| Crystal | Symmetry | System | Method | Remark | Result | experimental value |
|---|---|---|---|---|---|---|
| orthorhombic TiTaC | Imma | neutral Ta monovacancy, 24 atoms per supercell | r²SCAN | - | D(E) averaged from about 0.4 eV below to about 0.4 eV above EF 0.567 states/eV per atom | - |
| monoclinic Y6TaNbO14 | C2/m | - | r²SCAN | doubtful: it includes the strain energy of another functional's geometry | energy of mixing ΔE_mix (reference states: Y3TaO7 and Y3NbO7, both in space group Cmcm) 0.020 meV per atom | - |
| monoclinic WMoS2Se2 | Cm | atomically thin sheet, 2-layer-thick film | r²SCAN | - | hole eff. mass (directional harmonic avg.) 1.058 m0 | - |
| (110) B2 nickel monoaluminide surface | Pm-3m | 4.1 Å thick | PBE | - | WF 4.8 eV | work function = 4.81 eV (CsCl structure (B2), (110) face, photoemission low-energy cutoff) |
| rhombohedral ordered Hf0.5Zr0.5C | R-3m | neutral interstitial O atom, 28-site supercell, all Δμ = 0 relative to the elemental phases | PBE | doubtful: it includes the strain energy of another functional's geometry | formation enthalpy 1.4 eV | - |
| rhombohedral ordered CdSe0.2Te0.8 | R3m | - | LDA | doubtful: the gap is so narrow that the bands may be inverted | me* 0.04 m0 | - |
| orthorhombic ordered BaSn0.5Ge2.5 | Amm2 | - | PET-OMAD-S (machine-learned potential) | - | polycrystalline transverse sound velocity 1.818 km s⁻¹; ΘD (elastic) 203.9 K | - |
| monoclinic BiSb3Se4Te2 | Pm | atomically thin sheet, 2-layer-thick film | HSE06@PBE | - | computed lowest direct band-gap energy E_dir 1.022 eV | - |
| (101) tetragonal CaCo2As2 surface | I4/mmm | 3.7 Å thick | PBE | - | surface energy 0.9 J/m^2 | - |
| Bi2Se3 | Pnma | - | PBEsol | - | average volume per atom 27 Å³ per atom | volume = 28.11 Å³/atom (diffraction) |
| tetragonal Ba4In2S5Te2 | P4/mbm | - | LDA | - | computed maximum bandgap in the neighbourhood of the Fermi energy 1.895 eV; computed E_gap (HOMO-LUMO) 1.895 eV | - |
| (11-20) trigonal Ge3SSeTe surface | P3m1 | 4.0 Å thick | HSE06 | doubtful: the cells may differ in a second way, such as a distortion that only some of them made, so their differences needn't come from the stated change | computed bandgap 1.6 eV | - |
| tetragonal ordered Sc0.5Al0.5N | P4/mmm | - | HSEsol | - | computed lowest direct band-gap energy E_dir 1.780 eV | - |
| trigonal SiC (silicon carbide) | P3m1 | P substitutional on C (site 5 of 5), 1-in-20 replacement | revPBE+D3 | - | computed maximum bandgap in the neighbourhood of the Fermi energy 1.529 eV; computed E_gap (HOMO-LUMO) 0.000 eV | undoped SiC (2H, P63mc): band gap = 3.2 eV |
| tetragonal ordered RbCl0.5I0.5 | P4/mmm | Te substitutional on Cl, 1-in-8 replacement | LDA | - | net spin magnetization integrated over the cell 1 Bohr magnetons; highest spin magnetic moment among all atomic sites 0.669 Bohr magnetons | - |
| Ni | Fm-3m | (111) surface, 6.0 Å film | PBEsol | doubtful | total magnetic moment per atom 0.7 Bohr magnetons per atom | - |
| Bi2Sb2SeS2Te3 | - | atomically thin sheet | HSE06 | - | computed bandgap 1.0 eV | - |
| trigonal MnTiAsSb | P3m1 | - | MACE-MPA-0 (machine-learned potential) | - | elastic stiffness c44 83.78 GPa; Poisson's ratio (Voigt–Reuss–Hill average) 0.211; speed of sound (longitudinal, polycrystalline) 4.468 km s⁻¹; polycrystalline transverse sound velocity 2.705 km s⁻¹; ΘD (elastic) 334.1 K | - |
| rhombohedral Ga13C2 | R-3m | neutral C monovacancy, 30-atom cell, Ga-rich growth conditions | PBEsol | - | formation enthalpy 1.0 eV | - |
| ordered Mg0.5Zn0.5Cl2 | - | atomically thin sheet | PBEsol | - | ionization potential (IP) 7.9 eV | - |
| trigonal InGaAlN3 | P3m1 | C substitutional on N (next to 1 Ga and 3 In), 1-in-18 replacement | r²SCAN | doubtful: the moment doesn't fit the electron count, so bands are partly filled on this k-mesh | net spin magnetization integrated over the cell 0.750 Bohr magnetons; highest spin magnetic moment among all atomic sites 0.218 Bohr magnetons | - |
| monoclinic NbMoS2Se2 | Pm | atomically thin sheet, 2-layer-thick film | PBE+D3(BJ) | - | D(E) averaged from about 0.2 eV below to about 0.2 eV above EF 0.452 states/eV per atom | - |
| orthorhombic Ga2Al2BiAs3 | Fmm2 | - | PET-OMat-S (machine-learned potential) | - | formation energy from the elements -0.3 eV per atom | - |
| NaY2ScS4 | C2/m | (010) surface, 7.7 Å film | r²SCAN | - | WF 2.7 eV | - |
| (001) monoclinic hafnium oxide surface | - | 10.6 Å thick | r²SCAN | - | ionization potential (IP) 7.5 eV | - |
| (100) monoclinic Li3GaAl2O6 surface | C2/m | 13.0 Å thick | PBEsol | - | CBM depth below vacuum 2.6 eV | - |
| trigonal ordered GaSe0.5S0.5 | P-3m1 | neutral Ga on the Se site, 32-site supercell, all Δμ = 0 relative to the elemental phases | SevenNet-l3i5 (machine-learned potential) | doubtful: it includes the strain energy of another functional's geometry | formation enthalpy 2.2 eV | - |
| hexagonal ZrTaAlC | P-6m2 | - | PBEsol | - | D(E) averaged from about 0.4 eV below to about 0.4 eV above EF 0.359 states/eV per atom | - |
| (11-20) hexagonal ordered Hf0.5Zr0.5 surface | P-6m2 | 4.8 Å thick | PBE | - | D(E) averaged from about 0.2 eV below to about 0.2 eV above EF 1.244 states/eV per atom | - |
| (110) monoclinic Nb6C5 surface | - | 9.0 Å thick | PET-OMAD-S (machine-learned potential) | - | surface energy 2.8 J/m^2 | - |
| triclinic Cd3Br4Cl2 | P-1 | atomically thin sheet, 1 layer thick | LDA (VWN) | - | computed lowest direct band-gap energy E_dir 3.282 eV | - |
| cubic AlB3P4 | P-43m | - | PBEsol | doubtful | average ε∞ 10.09; mean long-wavelength refractive index 3.177 | - |